Calculated properties

According to DFT-HSE06, the (110) surface of rock-salt SrO [Fm-3m] (9.1 Å film) has a valence band maximum below the vacuum level of 3.93 eV.
According to WC, a sheet of LiOH has a valence band maximum below the vacuum level of 5.20 eV.
According to HSEsol, zinc blende gallium monoarsenide (110) (16.1 Å thin film) has a valence band maximum below the vacuum level of 5.37 eV. Experimentally, the (110) surface of GaAs (F-43m) has an ionisation energy of 5.56 eV ((110) face).
At the DFT-PBE level, Hg2PBr (11-20) [No. 160] (8.7 Å thin film) shows a valence band maximum below the vacuum level of 5.46 eV.